Calculated properties

LDA predicts that AgAlTe2 (Amm2) has a density of electronic states g(E) within roughly 0.4 eV on either side of the Fermi level of 0.188 states/eV per atom. PBEsol gives PdPt6Sn4 (P3m1) a density of electronic states g(E) within roughly 0.4 eV on either side of the Fermi level of 0.413 states/eV per atom. Measurements on PtFe (P4/mmm) find an ordered moment of 2.8 μB (for Fe, by neutron diffraction, on a bulk sample). PBEsol predicts that L10 PtFe (-0.8% biaxial strain in the (001) plane) (remark: not the ground state) has a density of electronic states g(E) within roughly 0.4 eV on either side of the Fermi level of 1.104 states/eV per atom, a highest spin moment of any atom of 2.866 μ_B, a total energy per atom referenced to zero strain of 2.131 meV per atom and a mean in-plane stress (negative in compression) of -2.749 GPa. HSE06 gives SrLi6Zn4 (P-6m2) a density of electronic states g(E) within roughly 0.4 eV on either side of the Fermi level of 0.411 states/eV per atom. v2-sregTM predicts that Rh3Ni3Ru2Al8 (P4/mmm) (-0.5% biaxial strain in the (001) plane) has a density of electronic states g(E) within roughly 0.4 eV on either side of the Fermi level of 0.342 states/eV per atom. PBEsol gives Zr2TiCo3Cu6 (Fmmm) (-1.6% biaxial strain in the (001) plane) a density of electronic states g(E) within roughly 0.4 eV on either side of the Fermi level of 0.389 states/eV per atom, a total energy per atom referenced to zero strain of 4.270 meV per atom and a mean in-plane stress (negative in compression) of -3.181 GPa. WC gives Nb2RuAl3 (P63/mmc) a density of electronic states g(E) within roughly 0.4 eV on either side of the Fermi level of 0.657 states/eV per atom. optPBE-vdW gives ScFeAl2 (Cmcm) (no spin) a density of electronic states g(E) within roughly 0.4 eV on either side of the Fermi level of 0.920 states/eV per atom and an E − EFM (reference started ferromagnetic) of 0.00 meV per Fe atom. r2SCAN gives orthorhombic La2CuO4 a density of electronic states g(E) within roughly 0.4 eV on either side of the Fermi level of 0.143 states/eV per atom. WC predicts that AuPbAs (P2_13) has a density of electronic states g(E) within roughly 0.4 eV on either side of the Fermi level of 0.485 states/eV per atom. r2SCAN+rVV10 predicts that Ta2WTiSe8 (P-6m2) has a density of electronic states g(E) within roughly 0.4 eV on either side of the Fermi level of 0.429 states/eV per atom. BLYP predicts that Na2FeBr4 (Cmmm) (spins parallel) has a density of electronic states g(E) within roughly 0.4 eV on either side of the Fermi level of 0.450 states/eV per atom, a spin polarisation of the electronic states near the Fermi level of -99.97 % and a highest spin moment of any atom of 3.459 μ_B. HSE06 predicts that Sn3Si3C4Ge2 (P3m1) (at 1 GPa) has a density of electronic states g(E) within roughly 0.4 eV on either side of the Fermi level of 0.110 states/eV per atom. PBEsol gives Ba2FeCu3Ga10 (Cm) (at 7.5 GPa) a density of electronic states g(E) within roughly 0.4 eV on either side of the Fermi level of 0.367 states/eV per atom. GFN1-xTB (tight binding) predicts that ZrSnPt3Se10 (P3m1) (remark: doubtful: it relaxed to a cell whose proportions differ from the given one's by over 8%) has a density of electronic states g(E) within roughly 0.4 eV on either side of the Fermi level of 0.560 states/eV per atom. r2SCAN+rVV10 predicts that ZrNb2WSe8 (Pmm2) has a density of electronic states g(E) within roughly 0.4 eV on either side of the Fermi level of 0.526 states/eV per atom.